Task: estimate the GGA-PBE result for Hg5ZnP2BiAs [Amm2].
Answer: average volume per atom 27 Å^3/atom

Q: What does GGA-PBE give for TiHfN2 [P4/mmm, tetragonal]?
A: The average volume per atom is 11 Å^3/atom.

Task: estimate the SevenNet-0 (machine-learned potential) result for YSbTe4 [P-6m2] (remark: doubtful: it relaxed to a cell whose proportions differ from the given one's by over 8%).
Answer: average volume per atom 36 Å^3/atom

Q: What does GGA-PBEsol give for Sn3S2Se [P-3m1, trigonal]?
A: The average volume per atom is 25 Å^3/atom.

Q: What does SCAN give for Al2NiTa [I4/mmm, tetragonal]?
A: The average volume per atom is 14 Å^3/atom.

Q: What does GGA-PBE give for GdScO3 [Pnma]?
A: The average volume per atom is 13 Å^3/atom.
As measured, it has a volume of 12.47 Å³/atom (diffraction).

Q: What does PBE+D3(BJ) give for InSb3Se2Te4 [Pm, monoclinic]?
A: The average volume per atom is 29 Å^3/atom.

Task: estimate the GGA-PBEsol result for CdTe (cadmium(II) telluride) [P6_422, hexagonal] (-1% uniaxial strain along [0001]).
Answer: average volume per atom 30 Å^3/atom
Experiment gives unstrained CdTe (F-43m) a volume of 34.01 Å³/atom (diffraction).

Task: estimate the CHGNet 0.3.0 (machine-learned potential) result for Hf3SiO8 [Cmmm, orthorhombic].
Answer: average volume per atom 10 Å^3/atom

Task: estimate the GGA-PBE result for GaTi2SeS2 [C2, monoclinic] (-1.2% uniaxial strain along [010]).
Answer: average volume per atom 17 Å^3/atom

Task: estimate the Tersoff (force field) result for 4H-carborundum (+3% biaxial strain in the (0001) plane).
Answer: average volume per atom 11 Å^3/atom
Measurements on unstrained SiC (R3m) find a volume of 10.35 Å³/atom (diffraction).

Task: estimate the GGA-PBE result for Ta2LiNaO6 [Cmmm, orthorhombic].
Answer: average volume per atom 12 Å^3/atom

Q: What does LDA give for MgW [Cmmm] (+1.5% biaxial strain in the (001) plane)?
A: The average volume per atom is 17 Å^3/atom.
When unstrained MgW (P2/c) is measured, the volume is 32.58 Å³/atom (diffraction).

Q: What does LAK give for ReTa [P4/nmm, tetragonal]?
A: The average volume per atom is 17 Å^3/atom.

Q: What does revPBE give for FeNi3 [C2/m, monoclinic] (+0.5% biaxial strain in the (001) plane)?
A: The average volume per atom is 11 Å^3/atom.
In experiments on unstrained FeNi3 (Pm-3m), the volume is 11.14 Å³/atom (diffraction).

Q: What does GGA-PBEsol give for NiPt2IrSi4 [Pm, monoclinic] (-0.5% biaxial strain in the (010) plane)?
A: The average volume per atom is 14 Å^3/atom.